Simulation summary

Task: estimate the SevenNet-0 (machine-learned potential) result for rhombohedral OsTlBr6 [R-3m, rhombohedral] (+0.75% [11-20] uniaxial strain).
Answer: average volume per atom 35.4 Å^3/atom

Task: estimate the revPBE0 result for Na2AgP [Cmcm].
Answer: average volume per atom 22.3 Å^3/atom

Task: estimate the GGA-PBEsol result for hexagonal Zr3TiSb4 [P-6m2, hexagonal] (P-6m2 configuration, 0% heteroatomic pairs).
Answer: average volume per atom 23.3 Å^3/atom

Q: What does GGA-PBEsol give for cubic ScPtCuSn [F-43m, cubic]?
A: The average volume per atom is 16.7 Å^3/atom.

Q: What does GGA-PBEsol give for Ca2NiAu3Ga4 [P-4m2]?
A: The average volume per atom is 18.9 Å^3/atom.

Task: estimate the HSE12s result for Cs2ScCl5 [P4/mmm].
Answer: average volume per atom 36.3 Å^3/atom

Q: What does GGA-PBEsol give for trigonal Ca3Au2Zn2Sb4 [P-3m1, trigonal] (-2.4% equibiaxial strain in (0001))?
A: The average volume per atom is 24.3 Å^3/atom.

Q: What does SevenNet-l3i5 (machine-learned potential) give for B19 TiPt?
A: The average volume per atom is 15.7 Å^3/atom.
Measurements on TiPt (Pm-3m) find a volume of 16.26 Å³/atom (diffraction).

Q: What does r2SCAN+D3(BJ)-ATM+SOC give for triclinic C4H20B4Br2N2O6 [P-1, triclinic] (P = 3 GPa)?
A: The average volume per atom is 8.3 Å^3/atom.

Q: What does GGA-PBEsol give for MnP-type PdSi [Pnma] (+2.25% uniaxial strain along [010])?
A: The average volume per atom is 14.6 Å^3/atom.
As measured, unstrained PdSi (Pnma) has a volume of 14.51 Å³/atom (diffraction).

Task: estimate the rev-vdW-DF2 result for monoclinic PtTaF6 [C2/m, monoclinic] (-3.6% equibiaxial strain in (100)).
Answer: average volume per atom 15.0 Å^3/atom

Task: estimate the rVV10 result for monoclinic C10H4Br2N4S4 [P2_1/c, monoclinic] (P = 2 GPa).
Answer: average volume per atom 13.5 Å^3/atom
In the lab, C10H4Br2N4S4 (P21/c) at ambient pressure shows a volume of 15.41 Å³/atom (296 K, diffraction).

Task: estimate the LDA result for LaCuS3 [R-3c].
Answer: average volume per atom 18.4 Å^3/atom

Q: What does PET-OMat-S (machine-learned potential) give for monoclinic SnGe4Si7 [Cm, monoclinic]?
A: The average volume per atom is 22.6 Å^3/atom.

Task: estimate the PET-MAD-S 1.6 (machine-learned potential) result for tetragonal cesium lead bromide [P4/mbm, tetragonal] (-1.2% equibiaxial strain in (001)).
Answer: average volume per atom 39.9 Å^3/atom
As measured, unstrained CsPbBr3 (Pnma) has a volume of 39.66 Å³/atom (293 K, diffraction).

Q: What does rVV10 give for ZrTeFI [Pm]?
A: The average volume per atom is 25.7 Å^3/atom.